Computed values

r2SCAN predicts that Ca2Ni9Ga (space group Cmmm) (remark: the magnetic order is undecided) has a largest atomic moment of 0.64 μB, a magnetisation of 0.23 T, a size of the spin polarisation at Fermi level of 54 % and a lead of parallel spins over the best other order of 3 meV per magnetic atom.
r2SCAN predicts that LaBi3Te6 (space group C2/m) has a formation energy of -0.64 eV/atom.
r2SCAN gives ScHf2Ga3 (space group Imm2) a volume of 18.8 Å³/atom.
r2SCAN gives interstitial Be in Ni3B (trinickel boride) (space group Pnma) (remark: with one B atom pushed out of its site) a volume that one added Be atom takes up of 8.9 Å³.
r2SCAN+rVV10 predicts that BaTe2 (space group I4/mcm) has an electrons' distance to the next band at their edge of 0.85 eV, a holes' least distance to the next band, among the states near their edge of 1.07 eV, a hole mass in the lightest direction of 0.31 mₑ, a hole mass in the heaviest direction of 1.86 mₑ, a distance from the holes' edge to the other spin's of 0.00 eV and a holes' distance to the next band at their edge of 1.18 eV.
HISS predicts that thiogallate-type cadmium aluminum sulfide has a theoretical band gap by HISS of 4.51 eV and a theoretical excess of the least direct gap over the band gap by HISS of 0.05 eV. As measured, CdAl2S4 (I-4) has a band gap of 4.2 eV (tetragonal, approximate).
r2SCAN gives KCu2TaSe4 (space group Ama2) a static permittivity that screens a point charge of 11.8.
r2SCAN+rVV10 predicts that a neutral vacant Au site in Na2AuAs (space group Cmcm) (Au-rich) has a formation energy of 1.35 eV.
r2SCAN+rVV10 predicts that SrAu2Bi4 (space group P42/mnm) has a magnetic moment of 0.00 μB/atom.
r2SCAN+rVV10 predicts that CuInGeS4 (100) (space group I-4) has a semilocal electron affinity of 4.81 eV and a semilocal ionisation energy of 6.39 eV.
r2SCAN gives Pd4CuIn (space group C2/m) a bulk modulus of 160 GPa.
r2SCAN gives Ta5MnRu6 (space group Immm) a magnetic moment of 0.49 μB/atom.
r2SCAN gives Hf7WO16 (001) (space group P1) a surface energy of 1.46 J/m2.
HSE06 gives La24Al7RhO48 (space group Cm) (remark: the magnetic order is undecided) a largest atomic moment of 1.00 μB and a magnetisation of 0.02 T.
r2SCAN predicts that Hf4NbN5 (310) (space group I4/m) has a surface energy of 1.61 J/m2.
HSE06 gives Li3SbS4 (lithium tetrathioantimonate) (space group Pmn21) a theoretical band gap of 3.33 eV.
r2SCAN predicts that Cd15Be8RuO24 (space group P1) has a formation energy of -1.68 eV/atom.
r2SCAN gives SrZrGe2O7 (space group C2) a theoretical band gap of 4.67 eV.
r2SCAN+D4 gives 2H-WSe2 (space group P63/mmc) a volume of 20.8 Å³/atom. When it is measured, the volume is 20.15 Å³/atom (diffraction).
HSE06 predicts that AgZn2O(BO3) (space group P21/c) has a theoretical band gap of 2.96 eV.
r2SCAN predicts that NaV3O8 (sodium trivanadate) (space group P21/m) has a formation energy of -2.48 eV/atom.
PBEsol gives VMo3 (space group Fm-3m) a shear modulus of 112 GPa and a Young's modulus of 295 GPa.
r2SCAN predicts that ordered Mg0.2Zn0.8Se (11-20) (space group P3m1) has an ionization potential of 6.04 eV.
G0W0@r2SCAN (with r2SCAN's spin-orbit coupling added) gives PdGeS3 (space group C2/m) a theoretical least direct gap by G0W0 with spin-orbit coupling of 2.54 eV and a theoretical excess of the least direct gap over the band gap by G0W0 with spin-orbit coupling of 0.29 eV.